formula	space group	system	expt.	theory	remark	result
platinum nickel silicide PtNiSi	#216	keeping the PtPdSi lattice	-	LAK	doubtful	net moment 0.13 μB/atom
CsRbSbF5	#38	-	-	r²SCAN	-	highest zone-centre vibration of the computed cell 537.6 cm⁻¹; energy of mixing from Rb2SbF5 and Cs2SbF5 in the Cmcm structure 6.005 meV/atom
intermetallic LaAu2Ga2	#139	-	-	SOGGA	-	bulk modulus 106 GPa
SrZnInSi2	Imm2	-	-	GGA-PBEsol	-	longitudinal speed of sound in a polycrystal 4.354 km/s; transverse speed of sound in a polycrystal 2.214 km/s; elastic Debye temperature 267.7 K
intermetallic Ti3Ga	#59	-	-	LDA (VWN)	-	density of states within about 0.2 eV of the Fermi level 0.963 states/eV per atom
intermetallic V3W	#225	-	-	DFT-LDA	-	lowest optical phonon at the zone centre (negative if imaginary) 211.9 cm⁻¹
HfSiP2	#6	-	-	rVV10	-	energy of formation -0.64 eV/atom
cesium fluoride CsF2	#139	-	-	r²SCAN	doubtful: the differences between the cells may be largely numerical noise or rounding; without LO-TO splitting	top optical phonon 320 cm-1
copper indium gallium oxide Cu4In3GaO8	#164	-	-	vdW-DF-C09	doubtful: it includes the strain energy of another functional's geometry	energy of formation -1.25 eV/atom
CaIrO3-type MgSiO3	-	-1% uniaxial deformation along [010]	unstrained MgSiO3 (enstatite (orthorhombic pyroxene), Pbca): density 3.198 g/cm³ (single crystal, 298 K)	r²SCAN	-	lattice constant a 2.686 Å; lattice constant b 9.002 Å; lattice constant c 6.671 Å; density 4.135 g/cm³; mean distance to the nearest neighbour 1.841 Å; shortest distance from Si to its first shell of neighbours 1.792 Å
intermetallic Ni3Sn	#194	-	-	r2SCAN+SOC	-	density of states within about 0.2 eV of the Fermi level 0.577 states/eV per atom
Rb6Te2SeS	#143	-	-	optB86b-vdW	doubtful: it includes the strain energy of another functional's geometry	energy of formation -1.06 eV/atom
Co2SbAsO2	#4	-	-	GGA-PBEsol	-	transverse speed of sound in a polycrystal 3.155 km/s; elastic Debye temperature 454.2 K
ZrPtGe2	P4/nmm	-	-	MACE-MPA-0 (machine-learned potential)	-	volume 17.7 Å³/atom
AgAlSe2	P3m1	+1.5% uniaxial strain along [1-100]	unstrained AgAlSe2 (I-42d): volume 23.83 Å³/atom (diffraction)	GGA-PBEsol	-	volume 21.0 Å³/atom
intermetallic Ni2Cu2Al	#139	(001) in-plane biaxial strain of -2%	-	EAM (force field)	without LO-TO splitting	top optical phonon 283 cm-1
RuCuTi2	Fm-3m	on the lattice of RuCuAl2	-	DFT-LDA	-	density of states within about 0.2 eV of the Fermi level 0.745 states/eV per atom; mean Fermi velocity 3.579 10⁵ m/s
intermetallic Mn3Pt2	#123	+2% uniaxial deformation along [100]	-	GGA-PBEsol	not the ground state; doubtful; without LO-TO splitting	top optical phonon 262 cm-1
Bi2O2Te	#139	-	-	r²SCAN	doubtful: the gap is so narrow that the bands may be crossed or inverted	calculated smallest direct gap 1.419 eV
AlZrIn6	P4/mmm	on the lattice of MgZrIn6	-	GGA-PBEsol	-	resistivity from phonons at 300 K (in the basal plane) 40.06 μΩ cm; resistivity from phonons at 300 K (along c) 18.57 μΩ cm; electron-phonon coupling constant λ 0.463; electrons' mean free path at 300 K 7.124 nm
vanadium chromium boride VCr3B8	#191	-	-	MACE-MPA-0 (machine-learned potential)	-	elastic Debye temperature 1015 K
CaMg3Te4	Pm-3m	-	-	DFT-LDA	-	elastic Debye temperature 282.8 K
intermetallic YCo2Zn	#160	-	-	PET-OMat-S (machine-learned potential)	-	bulk modulus 88 GPa
niobium molybdenum silicide NbMo2Si6	#21	-	-	GGA-PBEsol	without LO-TO splitting	top optical phonon 424 cm-1
calcium magnesium nitride Ca3Mg3N4	#5	-	-	HSE	-	calculated band gap 1.69 eV
intermetallic NbAuAl	#107	-	-	OFR2	-	volume 16.3 Å³/atom
intermetallic CaRuAl2	#123	-	-	WC	-	volume 18.0 Å³/atom
CaMnBr4Cl2	#5	-	-	r2SCAN+rVV10	-	mean electron mass 0.84 m_e
Hf2Zr2TiCrN6	C2	-	-	GGA-PBEsol	not the ground state	energy of formation -1.62 eV/atom
Al4NP2As	#160	-	-	MGGAC	-	calculated smallest direct gap 0.773 eV
ZrZnCu	P-6m2	on the lattice of ZrAuCu	-	HSE	-	calculated band gap 0.00 eV
intermetallic Au3Hg2	#139	-	-	r²SCAN	-	energy of formation 0.09 eV/atom